Simulation summary

Formula & Symmetry & Case & Theory & Remark & Result & experimental value \\
\hline
RuBi2 & Pnnm & - & PET-MAD-S 1.6 (machine-learned potential) & without LO-TO splitting & highest-frequency Γ mode without LO–TO splitting 209 cm-1 & - \\
hcp Tm & P6$_{3}$/mmc & ε_[11$\bar{2}$0] = -2%, uniaxial & PET-OMat-S (machine-learned potential) & - & volume per atom 30.1 Å3/atom & unstrained Tm (P63/mmc): volume 30.10 Å³/atom (diffraction) \\
Co$_{3}$Fe$_{2}$Pt$_{2}$ & I4/mmm & - & PBE & - & volume per atom 12.7 Å3/atom & - \\
MnCoB2 & I-4m2 & - & SevenNet-l3i5 (machine-learned potential) & - & bulk modulus B 243 GPa & - \\
BCaNi$_{6}$Zr & P4mm & - & PET-OMat-S (machine-learned potential) & - & volume per atom 12.9 Å3/atom & - \\
alpha-GeSe & Pnma & - & rev-vdW-DF2 & - & volume per atom 23.6 Å3/atom & volume 22.91 Å³/atom (diffraction) \\
AgBr$_{6}$Li$_{2}$Sb & Fm$\bar{3}$m & - & PBEsol & - & calculated direct gap E$_{g}$,dir 1.835 eV & - \\
Co3PtSiGe & Pm & - & r2SCAN & - & electronic DOS in a window of about ±0.4 eV centered on the Fermi energy 0.537 states/eV per atom; spin polarization near E$_{F}$ -35.48 %; highest spin magnetic moment among all atomic sites 1.407 Bohr magnetons & - \\
CsCl-type AlRu & - & ε_[001] = +2.4%, uniaxial & SevenNet-l3i5 (machine-learned potential) & - & minimum optical phonon frequency ω$_{min}$ at the Γ point (imaginary modes negative) 226.3 cm-1 & - \\
GeSi$_{3}$TiV & C2 & ε_[001] = +0.8%, uniaxial & PBE & - & electronic DOS in a window of about ±0.2 eV centered on the Fermi energy 0.348 states/eV per atom; energy difference ΔE with respect to the unstrained lattice 0.871 meV/atom; stress along the uniaxial loading direction (positive for tension) 2.505 GPa & - \\
SeTeW & - & isolated sheet & HSE06 & - & ionization potential 5.13 eV & - \\
AlCo & Pm$\bar{3}$m & in the RuAl lattice & SevenNet-l3i5 (machine-learned potential) & without LO-TO splitting & highest-frequency Γ mode without LO–TO splitting 210 cm-1 & - \\
Ga3As2Sb & P3m1 & on the lattice of In3As2Sb & PBEsol & - & electronic DOS in a window of about ±0.2 eV centered on the Fermi energy 0.069 states/eV per atom; isotropic shear modulus μ (Hill approximation) 25.25 GPa; Young's modulus (Voigt–Reuss–Hill average) 52.23 GPa; elastic constant C$_{11}$ 53.02 GPa; elastic constant C$_{12}$ 3.53 GPa; elastic constant C$_{13}$ -0.58 GPa & - \\
O$_{5}$TaV & Cmcm & in the TaNbO$_{5}$ lattice & HSE06 & - & calculated energy band gap 1.17 eV & - \\
LuO$_{3}$Y & P3m1 & - & PBEsol & - & bulk modulus B 160 GPa & - \\
CsF$_{6}$Rb$_{2}$Sc & I4/m & (110) biaxial strain, ε$_{∥}$ = +2.4%, ε$_{⊥}$ = 0 & HSE06 & - & calculated direct gap E$_{g}$,dir 8.067 eV & - \\
Ga$_{5}$Hf$_{4}$Ni & P4/m & - & PBE & - & highest spin magnetic moment among all atomic sites 0.000 Bohr magnetons & - \\
Au$_{5}$In$_{3}$S$_{4}$ & C2/m & - & MACE-MPA-0 (machine-learned potential) & doubtful: it relaxed to a cell whose proportions differ from the given one's by over 8% & volume per atom 27.4 Å3/atom & - \\
TaNbN2 & Pmm2 & at 6 GPa & PBEsol & - & volume per atom 10.5 Å3/atom & - \\
HfGePbO6 & P2 & - & PBE & - & volume per atom 22.1 Å3/atom & - \\
CsCl-type AuCs & - & ε_[110] = -2%, uniaxial & PBE & - & minimum optical phonon frequency ω$_{min}$ at the Γ point (imaginary modes negative) 44.87 cm-1; average ε$_{∞}$ 5.032 & - \\
Al2O3 & Pna21 & +2.4% biaxial strain in the (010) plane & rigid-ion Morse (force field) & - & energy difference ΔE with respect to the unstrained lattice 12.65 meV/atom; average in-plane stress (σ$_{xx}$ + σ$_{yy}$)/2 (tensile > 0) 9.532 GPa & - \\
O$_{5}$TiW & C2 & - & PBEsol & - & ΔE$_{f}$ -2.56 eV atom⁻¹ & - \\
AsBeLi & P4/nmm & - & PBE+D3(BJ) & - & volume per atom 13.7 Å3/atom & volume 14.57 Å³/atom (diffraction) \\
GeO$_{6}$Zr$_{2}$ & C2 & ε_[001] = +1.5%, uniaxial & HSE06@PBE & - & calculated direct gap E$_{g}$,dir 6.246 eV & - \\
HfO$_{6}$SnZn$_{2}$ & R3 & biaxially strained by -1.2% in the (11$\bar{2}$0) plane & SevenNet-0 (machine-learned potential) & - & energy difference ΔE with respect to the unstrained lattice 2.775 meV/atom; average in-plane stress (σ$_{xx}$ + σ$_{yy}$)/2 (tensile > 0) -3.172 GPa & - \\
YAl3O6 & R3 & -3.6% uniaxial strain along [0001] & LDA & - & minimum optical phonon frequency ω$_{min}$ at the Γ point (imaginary modes negative) 163.1 cm-1 & - \\
Ti5NbC3N3 & Cm & -2.4% uniaxial strain along [100] & r2SCAN & - & electronic DOS in a window of about ±0.4 eV centered on the Fermi energy 0.322 states/eV per atom; energy difference ΔE with respect to the unstrained lattice 8.905 meV/atom; stress along the uniaxial loading direction (positive for tension) -11.48 GPa & - \\
FeC2N2S2 & P-1 & - & optB88-vdW & - & calculated energy band gap 0.27 eV & FeC2N2S2 (C2/m): band gap 3.2 eV (powder, diffuse reflectance) \\
Ag$_{2}$Cu$_{7}$NiPt$_{2}$ & Pmmm & - & SevenNet-0 (machine-learned potential) & without LO-TO splitting & highest-frequency Γ mode without LO–TO splitting 237 cm-1 & - \\
ordered Rb$_{0.5}$Li$_{0.5}$Ta$_{0.5}$Nb$_{0.5}$O$_{3}$ & R3m & - & MACE-MPA-0+D3(BJ) (machine-learned potential) & - & minimum optical phonon frequency ω$_{min}$ at the Γ point (imaginary modes negative) -45.47 cm-1 & - \\
GeO$_{6}$Si$_{2}$ & C222 & - & r2SCAN+SOC & - & calculated energy band gap 5.41 eV & - \\